compound	space group	system	functional	remark	result	observed
indium gallium arsenide (In2Ga3As5)	Imm2	(001) biaxial strain, ε = +2%	evGW0@r²SCAN	-	calculated minimum vertical band gap 0.622 eV	Ga0.6In0.4As (alloy, F-43m): band gap = 0.9 eV (polycrystal, direct, n-type, extrapolated to 0 K, optical absorption)
Cu2GeSTe2	Imm2	sheared by +2.25% between the [100] and [010] axes	AM05	-	calculated energy gap 0.00 eV	-
SnS2	R-3m	-	HSE	-	calculated energy gap 2.31 eV	SnS2 (P-3m1): band gap = 2.14 eV (300 K, optical absorption)
ZrAgNO	P4/mmm	pressure: 10 GPa	GGA-PBEsol	-	mean atomic volume 11.5 Å^3/atom	-
intermetallic LiCa5Ag5Sn	Imm2	-	MACE-MPA-0 (machine-learned potential)	-	bulk modulus B0 33 GPa	-
magnesium mercury selenide (MgHg3Se4)	C2/m	-	optPBE-vdW	doubtful: the gap is so narrow that the bands may be crossed or inverted	calculated energy gap 0.13 eV	-
intermetallic Nb6WFe	Amm2	fixed V6WFe cell	BEEF-vdW	-	calculated energy gap 0.00 eV	-
YScCS	P63mc	-	r²SCAN+rVV10+SOC	-	mean atomic volume 17.1 Å^3/atom	-